Simulation summary

formula	space group	functional	result	observed
Tl3UPu3Te8	R-3m, No. 166	r2SCAN+rVV10	Fermi-level DOS including spin-orbit effects 0.23 per eV per atom	-
YMgIn	P6_3/mmc, No. 194	r2SCAN	enthalpy of formation -0.5 eV/atom	-
Sr2Pd4PtSb3	P-4m2, No. 115	r2SCAN	number of electrons in occupied 5p states per Sb atom 3.7; centroid of the occupied Sb 5p PDOS (E_F = 0) -3.37 eV	-
Na2AlUS5	Cmc21	r2SCAN	hull distance 89 meV atom⁻¹; cohesion energy 4.32 eV/atom; mass per unit volume 3.60 g/cm^3; formation energy with SOC -1.443 eV/atom	-
Ba6Zn5Ga	Cmmm, No. 65	r2SCAN	average Bader volume of Ba 31.1 Å³; average Bader volume of Zn 36.2 Å³; average Bader volume of Ga 39.6 Å³	-
Mn3Rh4Al	Pmmm	r2SCAN	minimum Rh–Al interatomic distance 2.57 Å; minimum Mn–Rh interatomic distance 2.61 Å	-
Fr2AgCmF6	Fm-3m	HSE06	computed band gap E_g 4.4 eV	-
La3Al4Si2	C2/m	r2SCAN	L* (CIELAB colour) 74; colour parameter a* 3; CIE b* 4; C* value in CIELAB color space 5	-
ordered Hg0.75Cd0.25S	Pmn2_1, No. 31	r2SCAN+rVV10 shifted to the HSE06 gap	long-wavelength refractive index 2.74; ε_∞ 7.49; n(589 nm) 2.69; optical anisotropy Δn in the long-wavelength limit 0.023; birefringence at 589 nm 0.026; threshold energy for direct absorption of 1 per micrometer 0.91 eV	-
C7H2Ag2O6	C2/c	r2SCAN+rVV10	conduction-band effective mass 8.60 m_e	-
LiAc(SO4)2	P-3m1, No. 164	r2SCAN	computed minimum vertical band gap in the presence of SOC 6.31 eV	-
Cu2V2O7	C2/c, No. 15	r2SCAN	magnetization M 0.0 μB per atom	-
LuGaF6	Fm-3m, No. 225	r2SCAN	enthalpy of formation -3.6 eV/atom	-
Zr2CoPTe	P63/mmc	r2SCAN	L* (CIELAB colour) 73; colour parameter a* -1; CIE b* -5; C* value in CIELAB color space 5	-
TiFe6Ga	P4/mmm, No. 123	r2SCAN	nearest-neighbour Fe–Fe distance 2.51 Å; minimum Fe–Ga interatomic distance 2.51 Å; minimum Ti–Fe interatomic distance 2.51 Å	-
tetragonal spinel CdMn2O4	-	GW (G₀W₀@r2SCAN)	computed band gap E_g 2.3 eV	-
MoCoNi6	Amm2, No. 38	r2SCAN	stiffness matrix element C11 304 GPa; stiffness matrix element C12 194 GPa; stiffness matrix element C13 201 GPa; stiffness matrix element C22 300 GPa; stiffness matrix element C23 183 GPa; stiffness matrix element C33 298 GPa	-
Ba3Au4In4	I-43m, No. 217	r2SCAN	interband part of Im ε(ω) at a photon energy of 3 eV 7.7; interband part of Im ε(ω) at a photon energy of 5 eV 4.5	-
Cs5S2F	C2/c, No. 15	r2SCAN+rVV10	minimum Cs–F interatomic distance 2.92 Å; minimum Cs–S interatomic distance 3.35 Å	-
Au2Zn2Al	Pmmn	r2SCAN	stiffness matrix element C11 152 GPa; stiffness matrix element C12 80.6 GPa; stiffness matrix element C13 94.8 GPa; stiffness matrix element C22 147 GPa; stiffness matrix element C23 97.2 GPa; stiffness matrix element C33 118 GPa	-
La4IrAg3	P4/mmm, No. 123	r2SCAN	L* (CIELAB colour) 75; colour parameter a* -6; CIE b* 2; C* value in CIELAB color space 6	-
Zr2TiNb	Fm-3m, No. 225	r2SCAN	magnetic polarization J 0.10 T; spin polarization at the Fermi level 24 %	-
FeScF5	P2_1/c, No. 14	r2SCAN+U	ratio of bulk modulus to shear modulus 1.43; v_l 4.68 km/s; shear wave velocity 2.82 km/s; Debye-averaged speed of sound 3.11 km/s; Debye temperature (Θ_D) 381 K; lower limit of lattice thermal conductivity 0.97 W m⁻¹ K⁻¹	-
K3ICl2	P-3m1, No. 164	r2SCAN+rVV10	computed direct gap E_g^dir 4.23 eV; computed band gap in the presence of spin-orbit coupling 3.91 eV	-
YNi2Sn	Pmma	r2SCAN	number of electrons in occupied 5p states per Sn atom 3.0; centroid of the occupied Sn 5p PDOS (E_F = 0) -3.18 eV	-
Ba4TiAs4	P4_2/nmc, No. 137	r2SCAN	non-SOC r2SCAN band gap 0.95 eV	-
In3SnBr5	P2_12_12_1, No. 19	r2SCAN+rVV10	K_0 21 GPa	-
ScMnGa	P6_3/mmc, No. 194	r2SCAN	enthalpy of formation -0.5 eV/atom	-
MnPt9Zn2	P4/mmm, No. 123	r2SCAN	V_zz at the Mn nucleus -0.43 ×10²¹ V/m²; manganese electric field gradient (EFG) asymmetry parameter 0.00; magnitude of C_Q(Mn) 3.39 MHz; highest zero-field quadrupole resonance frequency of the Mn nuclei 1.02 MHz; V_zz at the Zn nucleus 0.00 ×10²¹ V/m²	-
Fe2Al9	P21/c	r2SCAN	logarithmic volume derivative of the magnetic moment 5.82; bulk modulus 99.7 GPa	-
La2Rh5Ga4	Fmmm, No. 69	r2SCAN	minimum Rh–Ga interatomic distance 2.44 Å; minimum La–Ga interatomic distance 3.27 Å	-
K2MoOCl5	I4mm, No. 107	r2SCAN+U+rVV10	volume 25 A^3/atom	K2MoOCl5 (Pnma): volume = 25.21 Å³/atom (diffraction)